crystal  symmetry  system  measured  theory  calculated energy band gap [eV]
Al2In2AsSb3  Amm2  -  -  HSE  0.56
zinc-blende SiGe  -  -  Si0.5Ge0.5 (alloy, amorphous): optical gap 1.45 eV (film, hydrogenated a-Si,Ge:H, about 50 at.% Ge, glow discharge, Tauc plot)  PBE0@PBE  1.71
rock-salt gallium nitride  -  -  GaN (phase not stated): band gap 3.4 eV (direct, approximate)  GW (G0W0@PBEsol)  1.62
SnZrHf6O16  Amm2  -  -  HSE  5.70
Cs2Ca2BrCl5  I4/mmm  -  -  GGA-PBE  4.97
ZnHg2Be (001) surface  P21  6.3 Å thick film  -  PBE+D3(BJ)  0.00
alpha-germanium selenide  -  -  band gap 1.08 eV (powder, optical reflectance)  HSE  1.16
SiGe5P6  -  freestanding sheet  -  r²SCAN  1.88
Ga2ZnNi  P-3m1  -  -  GGA-PBEsol  0.00
LiNa3H8N4  C2  -  -  HSE06@PBE  3.49
wulfenite (PbMoO4)  I41/a  -  -  WC  2.70
Ga2SeS  R3m  freestanding sheet, 2 ML  -  HSE06@PBE  2.47
chalcopyrite copper aluminum diselenide (110) surface  I-42d  5.9 Å thick film  bulk CuAlSe2 (I-42d): band gap 2.67 eV (direct)  GGA-PBE  0.72
dicobalt carbide (100) surface  Pnnm  6.5 Å thick film  -  LDA  0.00
cotunnite-type strontium hydride (001) surface  Pnma  18.0 Å thick film  -  HSE06@PBE  4.01
TiMoN  I41md  (110) surface, 7.4 Å film  -  r²SCAN  0.00